- trirutile magnesium tantalate: PBEsol theoretical band-gap energy 2.8 eV [measured: band gap 4.28 eV (absorption edge in optical transmission)]
- CsSb2Se6 [Fd-3m]: SevenNet-0 (machine-learned potential) modulus of rigidity (Hill average) 2.45 GPa, Young's modulus (Voigt–Reuss–Hill average) 7.18 GPa, elastic modulus C11 40.62 GPa, elastic modulus C12 34.50 GPa, elastic modulus C44 2.11 GPa
- RbYCr2O6 [P4/mmm], -2.4% uniaxial strain along [100]: PBE cell parameter along the c axis 7.471 Å, mass density 5.567 g cm⁻³, mean distance to the closest neighbouring atom 2.047 Å, shortest O–X distance (X in the first shell) 1.857 Å, longest center-to-vertex distance in the O coordination polyhedron 1.986 Å, strain averaged over the two transverse directions 0.758 %
- Ba2SrTi3O9 [Cmmm], biaxially strained by -1% in the (001) plane: PBEsol theoretical band-gap energy 1.8 eV
- cubic BZO, initial space group Amm2: optB86b-vdW (remark: doubtful: it includes the strain energy of another functional's geometry) structural energy difference relative to the P63/mmc form -66.80 meV atom⁻¹
- TiSi (titanium monosilicide) [Cmmm], biaxially strained by -1% in the (001) plane: LDA N(E) within ~0.2 eV of EF 0.506 states/eV per atom, energy relative to the unstrained structure 1.735 meV atom⁻¹, direction-averaged in-plane stress σip (positive for tension) -2.221 GPa
- defect chalcopyrite mercury thiogallate, biaxially strained by +1% in the (001) plane: HSE06@PBE theoretical direct band gap 2.654 eV [measured: unstrained HgGa2S4 (thiogallate, I-4): smallest direct gap 2.84 eV (300 K, optical)]
- MnCoPd3Ni3 [P-4m2], biaxially strained by -0.5% in the (001) plane: PBEsol lattice strain perpendicular to the (001) planes 0.565 %
- Ag3Cu3Sn2 [Pmm2], biaxially strained by -1.5% in the (001) plane, cell otherwise fixed: PBEsol N(E) within ~0.2 eV of EF 0.265 states/eV per atom, energy relative to the unstrained structure 6.185 meV atom⁻¹, direction-averaged in-plane stress σip (positive for tension) -3.936 GPa
- Sn2Si4C5Ge [P3m1]: rev-vdW-DF2 atomic volume 14 Å³/atom
- ordered Zr0.5Hf0.5O2 [P-4m2]: PBE0 theoretical band-gap energy 6.8 eV
- NiAs-type aluminium phosphide, biaxially strained by +0.5% in the (0001) plane: LDA (remark: without LO-TO splitting) top zone-centre optical mode 440 1/cm
- Cd4SeTe3 [P3m1], +2% biaxial strain in the (0001) plane: r2SCAN theoretical band-gap energy 0.8 eV
- Ba2LaNbO6 [Fm-3m]: PBE atomic volume 17 Å³/atom [measured: Ba2LaNbO6 (C2/m): volume 16.10 Å³/atom (diffraction)]
- Mg3In3Si2 [Pm], biaxially strained by -3.6% in the (001) plane, cell otherwise fixed: PET-MAD-S 1.6 (machine-learned potential) energy relative to the unstrained structure 22.33 meV atom⁻¹, direction-averaged in-plane stress σip (positive for tension) -4.944 GPa
- Pb4C3Ge [P-4m2]: PBE (remark: doubtful: it includes the strain energy of another functional's geometry) enthalpy of formation 1.2 eV per atom